Computed values

When Lu$_{2}$InGaSe$_{6}$ in P$\bar{6}$m2, #187 (at p = 1.5 GPa) is calculated with PET-OMAD-S+D3(BJ) (machine-learned potential), the average volume per atom is 24.9 Å3/atom.
We ran PET-MAD-S 1.6 (machine-learned potential) on AuTe₂I in Pmma (+1% uniaxial strain parallel to [001]) and found that its average volume per atom is 31.9 Å3/atom. In experiments on unstrained AuTe2I (Pmma), the volume is 30.24 Å³/atom (diffraction).
We ran SCAN on BaSrHf₂O₆ in P4/mmm, tetragonal (-1% uniaxial strain parallel to [001]) and found that its average volume per atom is 13.9 Å3/atom.
When Fe3NiP4 in Cm is calculated with MACE-MPA-0 (machine-learned potential), the average volume per atom is 11.0 Å3/atom.
When FeCr2S4 in Fd-3m (-1.2% uniaxial strain along [110]) is calculated with DFT (PBEsol), the average volume per atom is 16.2 Å3/atom. In experiments on unstrained FeCr2S4 (Fd-3m), the volume is 17.83 Å³/atom (diffraction).
We ran r2SCAN meta-GGA on Ag2LiScCl6 in Fm-3m and found that its average volume per atom is 23.0 Å3/atom.
We ran r2SCAN meta-GGA on Si$_{8}$C$_{7}$Ge in Pm, #6 ([001] axis strained uniaxially by +2.4%) and found that its average volume per atom is 11.6 Å3/atom.
We ran PW91 on rock-salt scandium arsenide in Fm$\bar{3}$m, #225 and found that its average volume per atom is 20.7 Å3/atom. Experiment gives it a volume of 20.39 Å³/atom (diffraction).
We ran DFT (PBE) on tantalum pentoxide in Pmmn, #59 (-1% biaxial strain parallel to (010)) and found that its average volume per atom is 14.0 Å3/atom. As measured, unstrained Ta2O5 (Pmmm) has a volume of 12.73 Å³/atom (diffraction).
When LaScO3 in P3m1 is calculated with r2SCAN meta-GGA, the average volume per atom is 13.9 Å3/atom. Measurements on LaScO3 (Pnma) find a volume of 13.31 Å³/atom (diffraction).
We ran PET-MAD-S 1.6 (machine-learned potential) on PdAuAg$_{2}$ in Pmm2, #25 and found that its average volume per atom is 16.8 Å3/atom.
When rock-salt RbBr in Fm-3m (-1% uniaxial strain along [001]) is calculated with PET-OMAD-S (machine-learned potential), the average volume per atom is 39.8 Å3/atom. Experiment gives unstrained RbBr (Fm-3m) a volume of 40.65 Å³/atom (diffraction).